{"formula": "SrSe3", "sg": "Aea2, orthorhombic", "xc": "hybrid DFT (HSE06)", "calculated least direct gap [eV]": 1.09}
{"formula": "MgNb2O6", "sg": "Pbcn, orthorhombic", "xc": "hybrid DFT (HSE06)", "calculated least direct gap [eV]": 5.30, "density [g/cm³]": 5.00, "energy above competing phases [meV/atom]": -43, "lab value": "optical gap 4.2 eV (single crystal, 15 K, optical absorption edge), density 4.99 g/cm³ (magnocolumbite)"}
{"formula": "Tb(SH)S", "sg": "P21/m, monoclinic", "xc": "hybrid DFT (HSE06)", "remark": "4f levels left out", "calculated least direct gap [eV]": 2.98, "calculated band gap with spin-orbit coupling [eV]": 2.97}
{"formula": "Mo2As2O9", "sg": "Pbcn, orthorhombic", "xc": "r2SCANh", "calculated least direct gap [eV]": 2.84, "calculated band gap with spin-orbit coupling [eV]": 2.79, "density [g/cm³]": 4.53, "energy above competing phases [meV/atom]": 23}